Simulation summary

compound  symmetry  system  method  remark  result  experiment
PdNi2  Immm, orthorhombic  -  PBE  -  density of states within about 0.2 eV of the Fermi level 1.573 states/eV per atom; mean Fermi velocity 2.525 10⁵ m/s; spin polarisation near the Fermi level -80.74 %; largest spin moment on one atom 0.752 μB  -
L12 Pt3In  -  -  rSCAN  -  volume 16 Å³ per atom  volume 15.86 Å³/atom (diffraction)
Li3PAs2Cl2  Fmm2, orthorhombic  pressure: 3 GPa  PBEsol  -  lattice constant a 7.333 Å; lattice constant b 11.30 Å; lattice constant c 6.598 Å; density 3.311 g/cm³; mean distance to the nearest neighbour 2.368 Å; mean distance from the P site to its 7 nearest neighbours 2.705 Å  -
Al3As2PO12  C2, monoclinic  -1.6% axial strain in the [001] direction  PBE  -  calculated band gap 4.1 eV  -
B6As5N  P31m, trigonal  -  PBE  -  formation energy 0.0 eV per atom  -
AlCl3  -  two-dimensional crystal, isotropic in-plane strain of +3%  PBE  -  lowest optical phonon at the zone centre (negative if imaginary) 97.12 cm⁻¹  -
Li3Cr2Zn3  P4mm, tetragonal  -  PBE  -  density 4.214 g/cm³; mean distance to the nearest neighbour 2.733 Å; lattice constant a 3.998 Å; lattice constant c 7.914 Å; mean distance from the Cr site to its 13 nearest neighbours 2.880 Å  -
PbVO2S  P4/mmm, tetragonal  -  r2SCAN  -  density of states within about 0.2 eV of the Fermi level 0.253 states/eV per atom; spin polarisation near the Fermi level 84.17 %; largest spin moment on one atom 1.189 μB  -
YBaCuFeO5  P4mm, tetragonal  ε_biax = -1.5% in the (001) plane  LDA  -  net magnetic moment 0.5 μB per atom  -
Ta3CoGa2C  Fd-3m, cubic  -  PBE  -  largest spin moment on one atom 0.000 μB  -
LiNbSe3  C2/m, monoclinic  -  LAK  doubtful: it includes the strain energy of another functional's geometry  formation energy -0.8 eV per atom  -
HfGeO4  P-4m2, tetragonal  -  MACE-MPA-0 (machine-learned potential)  -  elastic constant C11 271.8 GPa; elastic constant C12 268.9 GPa; elastic constant C13 64.11 GPa; elastic constant C33 163.0 GPa; elastic constant C44 -302.2 GPa  -
Al2AsSb  F-43m  -  PBEsol  -  density 3.995 g/cm³; mean distance to the nearest neighbour 2.529 Å; lattice constant a 11.86 Å  -
Ni2Cu3Al  Pm, monoclinic  ε_biax = +1.2% in the (001) plane  PET-OMat-S (machine-learned potential)  -  volume 12 Å³ per atom  -
ordered Sb2S1.5Se1.5  P21/m, monoclinic  ε_biax = +1% in the (001) plane  HSE06  -  calculated smallest direct gap 1.521 eV  Sb2S1.5Se1.5 (alloy, Pnma): band gap 1.33 eV (nanostructure, optical absorption)
AlB5P6  P-62m, hexagonal  pressure: 4 GPa  GFN1-xTB (tight binding)  -  density of states within about 0.4 eV of the Fermi level 0.087 states/eV per atom  -